Formula  Symmetry  System  expt.  Theory  Remark  Result
InMn4Hf  F-43m  Zr substituting for Hf, substituted fraction x = 1/4  -  DFT (PBEsol)  -  substitutional energy 0.01 eV
CuPd3O6  R3  -  -  HSE06 hybrid DFT  -  near-Fermi-level density of states (DOS, window half-width ≈ 0.4 eV) 0.329 states/eV per atom
DyFe4Cu3O12  Im-3  neutral Cu vacancy, 40-atom cell, from the pure elements  -  r2SCAN meta-GGA  doubtful: it includes the strain energy of another functional's geometry  formation energy E_f 1.14 eV
pyrite-type MgO2  -  In substituting for Mg, doped with 6.25% indium  MgO2 (Pa-3): optical gap 4.41 eV (nanostructure, UV-Vis absorption)  ωB97X  -  theoretical largest spacing between adjacent energy levels near the Fermi level 9.043 eV; theoretical E_gap (HOMO-LUMO) 9.043 eV; net spin magnetization integrated over the cell 1 Bohr magnetons; maximum site-projected spin moment 0.432 Bohr magnetons
Ni4PtCo4  I4/mmm  neutral missing Co atom, supercell of 27 atoms  -  DFT (PBEsol)  -  near-Fermi-level density of states (DOS, window half-width ≈ 0.4 eV) 1.146 states/eV per atom; spin polarisation in the vicinity of the Fermi level -55.26 %; net spin magnetization integrated over the cell 27.28 Bohr magnetons; maximum site-projected spin moment 1.831 Bohr magnetons
BiSbGeO5  Cm  -  -  MACE-MPA-0+D3(BJ) (machine-learned potential)  -  incompressibility 61 GPa
NiNb4P(101)  P4/mcc  5.8 Å thick film  -  HISS  doubtful: it includes the strain energy of another functional's geometry  surface formation energy 2.58 J m-2
PtCoIr2Ge4Si4  P2/m  -  -  r2SCAN meta-GGA  -  average volume per atom 15.7 Å³/atom
Pd2Sr2SiGe5  Amm2  -  -  r2SCAN meta-GGA  -  mass per unit volume 6.390 g cm⁻³; average nearest-neighbour interatomic distance 2.648 Å; lattice constant a 6.303 Å; unit cell dimension b 6.301 Å; lattice parameter c 10.20 Å; mean bond length at the Si site for 4-fold coordination 2.573 Å
Pd3Ca2Sb2(100)  C2/m  9.9 Å thick film  -  optB88-vdW  -  WF 3.45 eV
NiPdCo4(110)  Amm2  4.3 Å thick film  -  HSE06 hybrid DFT  -  theoretical band gap 0.00 eV
Cs2LaAgI6  P-3m1  (10-10) surface, 21.7 Å film  -  PBEsol+D3  -  ionization potential 4.86 eV